Formula; Symmetry; Case; Functional; Remark; Average volume per atom [A^3/atom]; experiment
B2 AuY; -; -; DFT-LDA; -; 21.6; volume 22.54 Å³/atom (diffraction)
Ag9Cu; No. 83; (100) in-plane biaxial strain of +3%; PET-OMAD-S (machine-learned potential); -; 16.4; -
B2 IrAl; No. 221; pressurized to 16 GPa; AM05+SOC; -; 12.6; -
Tl2Cu2ZrSe4; No. 12; -; SevenNet-0 (machine-learned potential); -; 24.2; -
Mn5PtNi2; No. 139; -; PET-OMat-S (machine-learned potential); -; 12.4; -
Mg3HgS4; No. 25; -; HSE06 hybrid DFT; -; 23.4; -
S (elemental sulfur); No. 15; (100) in-plane biaxial strain of +1.5%; rev-vdW-DF2; -; 25.3; unstrained S (Fddd): volume 25.76 Å³/atom (298 K, diffraction)
C2Cl4N3P; No. 63; pressurized to 0.5 GPa; r²SCAN+D3(BJ); -; 18.6; -
Cu4P3S4; No. 2; (001) in-plane biaxial strain of -2.4%; MACE-MPA-0 (machine-learned potential); -; 18.5; -
Zr2S; No. 194; pressurized to 10 GPa; PET-MAD-S 1.6 (machine-learned potential); -; 18.8; -
Nb2CSTe; No. 156; -; rev-vdW-DF2; -; 17.6; -
Co2O3 (dicobalt trioxide); No. 206; -; DFT (PBEsol); -; 8.6; -
Ba2PtCu; No. 160; -; BEEF-vdW; -; 38.1; -
Rb2Li2ZrS4; No. 21; -; DFT (PBEsol); -; 26.3; -
RuN3O3Br; No. 186; -; rVV10; -; 18.5; -
Hf4AgIn3; I4/mmm; -; PET-OMat-S (machine-learned potential); -; 21.1; -
Ba2CdS3; No. 62; -; r2SCAN meta-GGA; -; 28.4; volume 27.77 Å³/atom (diffraction)
HfZr2O6; No. 164; -; r2SCAN meta-GGA; -; 10.9; -
C6H4ClNO; No. 4; pressurized to 1.5 GPa; PET-OMat-S+D3(BJ) (machine-learned potential); doubtful: it relaxed to a cell whose proportions differ from the given one's by over 8%; 10.0; -
Hf3TiFe8; No. 160; -; PET-OMat-S (machine-learned potential); -; 13.7; -
Rb4Al5In; No. 44; (001) in-plane biaxial strain of -1%; MACE-MPA-0 (machine-learned potential); -; 32.7; -
Ru9Ni; No. 187; (0001) in-plane biaxial strain of -2.4%; PET-OMat-S (machine-learned potential); -; 13.1; -
Ce2Au2O2TeS; No. 74; -; MACE-MPA-0 (machine-learned potential); -; 20.7; -
ZrPo; No. 194; -; rev-vdW-DF2; -; 26.7; volume 24.30 Å³/atom (diffraction)